{"formula": "I4/mmm In(001) on I4/mmm TiH2(112)", "xc": "r²SCAN+rVV10", "work of interfacial separation [J/m²]": 1.44, "shortest interatomic distance across the interface [Å]": 2.33, "Φ(In) − Φ(TiH2) [eV]": 0.718}
{"formula": "hexagonal Hf5Ge3 (0001)/cubic Ir (111) interface", "xc": "r²SCAN+rVV10", "work of interfacial separation [J/m²]": 4.68, "shortest interatomic distance across the interface [Å]": 2.52, "Φ(Hf5Ge3) − Φ(Ir) [eV]": -2.31}
{"formula": "Ti5Te8", "sg": "C2/m", "case": "(11-1) surface", "xc": "r2SCAN meta-GGA", "γ_surf [J/m²]": 0.27}
{"formula": "film of cubic Pt (100) on cubic BaO (100), lattice match 2", "xc": "r²SCAN+rVV10 with HSE06 band edges", "remark": "this method failed a lab check: a barrier's change between two metals on one substrate", "n-SBH [eV]": 1.31, "p-SBH [eV]": 1.92}
{"formula": "SnS/In2Se3-tet heterobilayer", "xc": "r²SCAN+rVV10", "binding energy E_b [meV/Å²]": 15.0, "vertical distance between the layers [Å]": 3.42, "interface dipole energy [eV]": 0.00468}
{"formula": "tetragonal AcOBr (001)/cubic InP (100) interface", "xc": "r²SCAN+rVV10", "work of interfacial separation [J/m²]": 0.437, "shortest interatomic distance across the interface [Å]": 3.03, "interface dipole potential [eV]": -0.0375}
{"formula": "trigonal Si3N4 (10-10) covered by cubic ZnAl2O4 (110)", "xc": "r²SCAN+rVV10 with HSE06 band edges", "ΔE_v (ZnAl2O4 relative to Si3N4) [eV]": -0.938, "ΔE_c (ZnAl2O4 relative to Si3N4) [eV]": -1.04}
{"formula": "cubic GaAs (100) covered by tetragonal SrHCl (001)", "xc": "r²SCAN+rVV10 with HSE06 band edges", "ΔE_v (SrHCl relative to GaAs) [eV]": -2.48, "ΔE_c (SrHCl relative to GaAs) [eV]": 1.26}
{"formula": "HfSSe/MoS2 heterobilayer", "xc": "HSE06 with r²SCAN's spin-orbit shift", "calculated band gap E_g of MoS2 [eV]": 2.07, "calculated band gap E_g of HfSSe [eV]": 1.41}
{"formula": "orthorhombic BaAg2 (011)/cubic LaPt2 (111) interface", "xc": "r²SCAN+rVV10", "work of interfacial separation [J/m²]": 1.50, "shortest interatomic distance across the interface [Å]": 2.65, "Φ(BaAg2) − Φ(LaPt2) [eV]": -0.808}
{"formula": "film of cubic Cu (100) on tetragonal BaCu2O2 (001)", "xc": "r²SCAN+rVV10 with HSE06 band edges", "remark": "this method failed a lab check: a barrier's change between two metals on one substrate", "n-SBH [eV]": 0.987, "p-SBH [eV]": 1.60}
{"formula": "P4/mmm TiAl(101) on P31c Si3N4(10-10)", "xc": "r²SCAN+rVV10 with HSE06 band edges", "remark": "this method failed a lab check: a barrier's change between two metals on one substrate", "n-SBH [eV]": 3.66, "p-SBH [eV]": 2.48}
{"formula": "orthorhombic Ru5Si3 (010)/orthorhombic CuSe2 (001) interface", "xc": "r²SCAN+rVV10", "work of interfacial separation [J/m²]": 2.18, "shortest interatomic distance across the interface [Å]": 2.30, "Φ(Ru5Si3) − Φ(CuSe2) [eV]": -0.677}
{"formula": "cubic Ac (100)/tetragonal Ga2AsP (001) [zincblende (100)] interface, lattice match 3", "xc": "r²SCAN+rVV10", "remark": "this method failed a lab check: work of separation", "work of interfacial separation [J/m²]": 2.16}
{"formula": "Si0.5625Ge0.3125Sn0.125/Ge on Ge(001)", "xc": "HSE06 + SOC", "ΔE_v (Si0.5625Ge0.3125Sn0.125 relative to Ge) [eV]": -0.283, "calculated band gap E_g of Si0.5625Ge0.3125Sn0.125 [eV]": 0.767, "calculated band gap E_g of Ge [eV]": 0.716}
{"formula": "ZrNI/SnS heterobilayer", "xc": "r²SCAN+rVV10", "binding energy E_b [meV/Å²]": 16.2, "vertical distance between the layers [Å]": 3.59, "interface dipole energy [eV]": -0.123}
{"formula": "tetragonal diplatinum silicide", "xc": "r2SCAN meta-GGA", "atomic volume [A^3/atom]": 15.4, "expt.": "volume = 15.49 Å³/atom (diffraction)"}
{"formula": "InP (001) with a NiSi overlayer", "xc": "r²SCAN with HSE06 band edges", "remark": "this method failed a lab check: a barrier's change between two contacts on one III–V crystal; this method failed a lab check: a barrier's change between two nitrides or other such compounds on Si or Ge", "n-SBH [eV]": 0.391, "p-SBH [eV]": 0.945}
{"formula": "monolayer WSi2N4 on Pb(100)", "xc": "r²SCAN+rVV10", "unrelaxed work of adhesion [J/m²]": 0.288, "vertical distance between the monolayer and the surface [Å]": 3.57, "work function Φ of the contact [eV]": 3.93, "vacuum level shift on adding the 2D layer [eV]": -0.311}
{"formula": "Ni (111)/monolayer SnSe contact", "xc": "r²SCAN+rVV10", "remark": "the sheet didn't stay whole", "unrelaxed work of adhesion [J/m²]": 1.66, "vertical distance between the monolayer and the surface [Å]": 2.22, "work function Φ of the contact [eV]": 4.98, "vacuum level shift on adding the 2D layer [eV]": -0.850}
{"formula": "cubic Si (111) covered by trigonal La2O3 (0001), lattice match 2", "xc": "r²SCAN+rVV10 with HSE06 band edges", "ΔE_v (La2O3 relative to Si) [eV]": -2.26, "ΔE_c (La2O3 relative to Si) [eV]": 1.90, "expt.": "the interface of Si with La2O3: valence band offset = 3 eV (in size, film, XPS), conduction band offset = 2.3 eV (in size, film, XPS)"}
{"formula": "hexagonal Os (0001)/cubic Cu (111) interface", "xc": "r²SCAN+rVV10", "work of interfacial separation [J/m²]": 4.36, "shortest interatomic distance across the interface [Å]": 2.46, "Φ(Os) − Φ(Cu) [eV]": 0.384}
{"formula": "film of hexagonal NiSb (10-10) on cubic AlP (100)", "xc": "r²SCAN+rVV10 with HSE06 band edges", "remark": "this method failed a lab check: a barrier's change between two metals on one substrate", "n-SBH [eV]": 0.961, "p-SBH [eV]": 1.30}
{"formula": "Fm-3m MgS(100) on Fm-3m SrO(100), fit 2", "xc": "r²SCAN+rVV10", "work of interfacial separation [J/m²]": 0.518, "shortest interatomic distance across the interface [Å]": 1.97, "interface dipole potential [eV]": 1.54}
{"formula": "orthorhombic Ru2Si (100)/orthorhombic Bi2S3 (100) interface", "xc": "r²SCAN+rVV10", "shortest interatomic distance across the interface [Å]": 2.23, "interface dipole potential [eV]": -0.207}
{"formula": "zircon-type gadolinium vanadate", "xc": "r2SCAN meta-GGA", "bulk elastic modulus [GPa]": 134, "expt.": "bulk modulus = 114.6 GPa (powder, ultrasonic measurements)"}
{"formula": "cubic CdF2 (110)/cubic SrTiO3 (110) interface, lattice match 2", "xc": "r²SCAN+rVV10", "work of interfacial separation [J/m²]": 1.48, "shortest interatomic distance across the interface [Å]": 2.03, "interface dipole potential [eV]": -1.26}
{"formula": "GaS/HfNBr heterobilayer", "xc": "HSE06 with r²SCAN's spin-orbit shift", "calculated band gap E_g of HfNBr [eV]": 2.97, "calculated band gap E_g of GaS [eV]": 3.30}
{"formula": "CaI2/CdI2 heterobilayer", "xc": "r²SCAN+rVV10 with HSE06 band edges", "ΔE_c (CaI2 relative to CdI2) [eV]": 1.11}
{"formula": "cubic LaRu2 (100)/tetragonal BaO2 (001) interface", "xc": "r²SCAN+rVV10", "remark": "this method failed a lab check: work of separation", "work of interfacial separation [J/m²]": 5.04}
{"formula": "orthorhombic MgTi2O5 (001) covered by cubic BN (110)", "xc": "r²SCAN+rVV10 with HSE06 band edges", "ΔE_v (BN relative to MgTi2O5) [eV]": 2.11, "ΔE_c (BN relative to MgTi2O5) [eV]": 3.45}
{"formula": "KxNa1−xTaO3 (x = 0.5)/CaHfO3 heterojunction, strained to K0.5Na0.5TaO3 (001)", "xc": "a dielectric-dependent hybrid + SOC", "remark": "this method failed a lab check: barrier for electrons", "ΔE_c (CaHfO3 relative to K0.5Na0.5TaO3) [eV]": 2.66}